We ran PBEsol on ZnGaAlO₄ in Imma and found that its electron effective mass is 0.29 mₑ. When PbMgSSe in R3m is calculated with PBEsol, the electron effective mass is 0.50 mₑ. When Ba3Mn2O8 in R-3m (+1.5% uniaxial strain along [0001]) is calculated with WC, the electron effective mass is 1.63 mₑ. When CdMg₄SSe₄ in Imm2 is calculated with PBEsol, the electron effective mass is 0.18 mₑ. When Mg₆ZnSe₇ in R-3m is calculated with PBE, the electron effective mass is 0.32 mₑ. We ran PBE on GeZr2SiO8 in Cmm2 (on the lattice of HfZr2SiO8) and found that its electron effective mass is 0.57 mₑ. We ran PBEsol on SnSiO4 in I-4m2 and found that its electron effective mass is 0.30 mₑ. When MgZn3O4 in P3m1 (+1.6% biaxial strain in the (0001) plane, other dimensions held) is calculated with GLLB-SC, the electron effective mass is 0.29 mₑ. When Ge₃Si₁₁ in R3m is calculated with LDA (remark: doubtful: the gap is so narrow that the bands may be inverted), the electron effective mass is 0.27 mₑ. We ran PBE+D3(BJ) on MgGeN₂ in P3m1 and found that its electron effective mass is 0.13 mₑ. We ran PBEsol on 15R-ZnS (+3.38% shear strain between [1-100] and [0001]) and found that its electron effective mass is 0.17 mₑ. As measured, unstrained ZnS (F-43m) has an electron mass of 0.2 m_e (infrared cyclotron resonance in pulsed fields). When Sn₂ZrTiO₆ in P4mm is calculated with WC (remark: doubtful), the electron effective mass is 0.90 mₑ.